Simulation summary

Task: estimate the GGA-PBEsol result for NaMgF3 [Pm-3m].
Answer: Poisson's ratio (Hill average) 0.251, longitudinal speed of sound in a polycrystal 6.813 km/s, transverse speed of sound in a polycrystal 3.930 km/s and elastic Debye temperature 568.0 K

Task: estimate the optB88-vdW result for Ti3AuC [Pm-3m].
Answer: calculated band gap 0.0 eV

Task: estimate the PBE+U result for Gd1 Ir4 Sn12 [Im-3].
Answer: volume 25 Å³ per atom

Task: estimate the HSE06@PBE result for ordered W0.75Mo0.25S2 [P-6m2] (applied [0001]–[11-20] shear of +3.6%).
Answer: calculated band gap 1.4 eV
Experimentally, W0.75Mo0.25S2 (alloy, P63/mmc) has a band gap of 2.27 eV (1 layer, 300 K, scanning tunnelling spectroscopy).

Task: estimate the GGA-PBEsol result for alpha-quartz SiO2 [P3221].
Answer: calculated band gap 5.7 eV
Experiment gives it a band gap of 8.9 eV (α-quartz).

Task: estimate the B3LYP result for LaYO3 [P3m1].
Answer: calculated band gap 6.0 eV

Task: estimate the GGA-PBE result for hydrophilite (calcium chloride) ((010)-plane biaxial strain: -1.2%).
Answer: lattice constant a 6.324 Å and lattice constant c 4.146 Å
Experimentally, CaCl2 (Pnnm) has a = 6.261, b = 6.429, c = 4.167 Å (298 K, X-ray powder diffraction, on the paper's own axes).

Task: estimate the DFT-LDA result for Al8 Cu2 Pt1 Ru1 [C222] ((001)-plane biaxial strain: -1.5%).
Answer: density of states within about 0.4 eV of the Fermi level 0.407 states/eV per atom, energy relative to the unstrained cell 4.514 meV/atom and mean in-plane stress, positive in tension -3.705 GPa

Task: estimate the rev-vdW-DF2 result for Pd1 Ta1 Zn1 Zr1 [P4mm] (remark: doubtful: it includes the strain energy of another functional's geometry).
Answer: formation energy -0.2 eV per atom

Task: estimate the rVV10 result for MoAsBr [P-6m2].
Answer: density of states within about 0.2 eV of the Fermi level 0.976 states/eV per atom, shear modulus (Hill average) 17.29 GPa, Young's modulus (Hill average) 46.45 GPa, elastic constant C11 97.77 GPa, elastic constant C12 59.04 GPa and elastic constant C13 29.00 GPa

Task: estimate the PBE0@PBE result for α-Zn3P2 [P42/nmc] (+2% biaxial strain in the (100) plane).
Answer: calculated band gap 1.6 eV
Measurements on unstrained Zn3P2 (P42/nmc) find a band gap of 1.5 eV (300 K, direct).

Q: What does PET-OMat-S (machine-learned potential) give for L12 AuCu3 [Pm-3m] ((001)-plane biaxial strain: -1.6%)?
A: The energy relative to the unstrained cell is 2.889 meV/atom and the mean in-plane stress, positive in tension is -2.271 GPa.

Task: estimate the GGA-PBE result for ordered Sn0.75Ge0.25O2 [C2/m] (uniaxial [100] strain of -4.5%, laterally clamped) (remark: doubtful).
Answer: energy relative to the unstrained cell 17.61 meV/atom

Q: What does PET-MAD-S 1.6 (machine-learned potential) give for Ag3 Cl4 F2 Sc1 [I4/mmm]?
A: The volume is 28 Å³ per atom.

Task: estimate the PET-OMat-S (machine-learned potential) result for ordered Ta0.125Nb0.875C [P2/m] ((001)-plane biaxial strain: +2%).
Answer: energy relative to the unstrained cell 12.81 meV/atom and mean in-plane stress, positive in tension 9.053 GPa

Task: estimate the GGA-PBEsol result for Pd2PtNi5 [Cmmm] (on the lattice of Fe2PtNi5).
Answer: density of states within about 0.2 eV of the Fermi level 1.504 states/eV per atom, spin polarisation near the Fermi level -66.10 % and largest spin moment on one atom 0.660 μB

Q: What does GFN1-xTB (tight binding) give for Co3 Ni1 Si8 [R-3m] ((0001)-plane biaxial strain: -3%, cell clamped out of plane)?
A: The energy relative to the unstrained cell is 28.55 meV/atom and the mean in-plane stress, positive in tension is -12.03 GPa.

Task: estimate the GGA-PBEsol result for CuAlCl4 [P-42c].
Answer: lowest optical phonon at the zone centre (negative if imaginary) 54.10 cm⁻¹

Task: estimate the PET-MAD-S 1.6 (machine-learned potential) result for a sheet of Sb4SeTe5 (+1% biaxial strain in its plane).
Answer: lowest optical phonon at the zone centre (negative if imaginary) 34.25 cm⁻¹

Q: What does rVV10 give for Ge5 Hf1 Nb2 Ta2 [R3m]?
A: The density of states within about 0.2 eV of the Fermi level is 0.508 states/eV per atom.

Q: What does r²SCAN give for Cr1 H2 Sc1 [Pmmm] (same cell size and shape as ScVH2)?
A: The calculated band gap is 0.0 eV.

Q: What does GGA-PBE give for ordered Mg0.5Zn0.5O [R3m] (at a pressure of 2 GPa)?
A: The hole mass (harmonic mean over directions) is 0.763 m_e.

Q: What does GGA-PBE give for a 2D slab of tungsten sulfoselenide (remark: doubtful)?
A: The electron affinity is 3.6 eV.

Task: estimate the PBE+D3(BJ) result for Re1 S2 Te2 Ti1 [P-6m2].
Answer: volume 20 Å³ per atom

Task: estimate the GGA-PBE result for CdLaScO4 [I4mm].
Answer: electron effective mass 0.68 electron masses

Q: What does MACE-MPA-0 (machine-learned potential) give for WMo5 [P4/mmm]?
A: The volume is 16 Å³ per atom.

Q: What does DFT-LDA give for W2Ti2SeSTe6 [Pm]?
A: The volume is 24 Å³ per atom.

Task: estimate the HSE06@PBE result for a 2D slab of ordered SnS0.5Te0.5.
Answer: ionization energy 4.2 eV

Q: What does PET-OMAD-S (machine-learned potential) give for B2 In3 P3 Sb2 [R3m] (at a pressure of 4 GPa)?
A: The volume is 20 Å³ per atom.

Task: estimate the GGA-PBEsol result for NbOs2Al [Fm-3m].
Answer: formation energy -0.4 eV per atom

Task: estimate the GW (G0W0 from LDA) result for calcium metasilicate [Pm-3m] (same cell size and shape as PbSiO3).
Answer: calculated band gap 3.8 eV

Q: What does GGA-PBEsol give for Co1 Ni2 Pd1 [Pmm2] ((010)-plane biaxial strain: +1.2%)?
A: The lattice constant a is 2.592 Å, the lattice constant b is 4.054 Å, the lattice constant c is 4.482 Å, the density is 9.970 g/cm³, the mean distance to the nearest neighbour is 2.484 Å and the shortest distance from Ni to its first shell of neighbours is 2.462 Å.